Simulation summary

PBE+D3(BJ) gives Janus SnSSe (remark: without LO-TO splitting) a highest-frequency Γ mode without LO–TO splitting of 306 1/cm.
r2SCAN gives rhombohedral InAl2GaO6 (space group R3) (+3% isotropic strain within the (0001) plane) (remark: without LO-TO splitting) a highest-frequency Γ mode without LO–TO splitting of 671 1/cm.
PBEsol gives cubic TaFeSb (space group F-43m) (same cell size and shape as VFeSb) (remark: without LO-TO splitting) a highest-frequency Γ mode without LO–TO splitting of 322 1/cm.
PBE gives B2 AuZn (space group Pm-3m) (remark: without LO-TO splitting) a highest-frequency Γ mode without LO–TO splitting of 131 1/cm.
PBE gives rock-salt LiBr (space group Fm-3m) (+5.4% shear strain between [001] and [110]) (remark: without LO-TO splitting) a highest-frequency Γ mode without LO–TO splitting of 143 1/cm. Measurements on LiBr (Fm-3m) find a highest zone-centre phonon of 171 cm⁻¹ (film, 295 K, far-infrared transmission minimum).
rigid-ion Morse (force field) gives tetragonal BaAl2SnO6 (space group I-42m) (remark: without LO-TO splitting) a highest-frequency Γ mode without LO–TO splitting of 816 1/cm.
PBEsol predicts that trigonal K2PdC2 (space group P-3m1) (remark: without LO-TO splitting) has a highest-frequency Γ mode without LO–TO splitting of 1828 1/cm. In experiments on it, the highest zone-centre phonon is 1850 cm⁻¹ (powder, Raman).
SevenNet-0+D3(BJ) (machine-learned potential) gives hexagonal InGaSSe (space group P-6m2) (-2% strain applied along the [0001] axis) (remark: without LO-TO splitting) a highest-frequency Γ mode without LO–TO splitting of 278 1/cm.
PBEsol predicts that monoclinic HfZrGe2O8 (space group C2/m) (remark: without LO-TO splitting) has a highest-frequency Γ mode without LO–TO splitting of 733 1/cm.
PBEsol gives monoclinic SbAl2PAs2 (space group Cm) (remark: without LO-TO splitting) a highest-frequency Γ mode without LO–TO splitting of 446 1/cm.
PBEsol gives cubic silica (space group Fd-3m) (+1.2% strain applied along the [111] axis) (remark: without LO-TO splitting) a highest-frequency Γ mode without LO–TO splitting of 1182 1/cm. As measured, unstrained SiO2 (rutile (stishovite), P42/mnm) has a highest zone-centre phonon of 967 cm⁻¹ (Raman scattering).
rigid-ion Morse (force field) gives rhombohedral SrSc2TiO6 (space group R32) (remark: without LO-TO splitting) a highest-frequency Γ mode without LO–TO splitting of 839 1/cm.
PBEsol gives monoclinic Ga7BP8 (space group Pm) (remark: without LO-TO splitting) a highest-frequency Γ mode without LO–TO splitting of 634 1/cm.
PET-OMat-S (machine-learned potential) gives trigonal IrNi2Si6 (space group P-3m1) (remark: without LO-TO splitting) a highest-frequency Γ mode without LO–TO splitting of 372 1/cm.
PBE predicts that rhombohedral lithium scandium tetrafluoride (space group R-3m) (remark: without LO-TO splitting) has a highest-frequency Γ mode without LO–TO splitting of 480 1/cm.
MACE-MPA-0 (machine-learned potential) predicts that NaNbSe2 (space group P63/mmc) (+2.4% biaxial strain in the (0001) plane, other dimensions held) (remark: without LO-TO splitting) has a highest-frequency Γ mode without LO–TO splitting of 260 1/cm.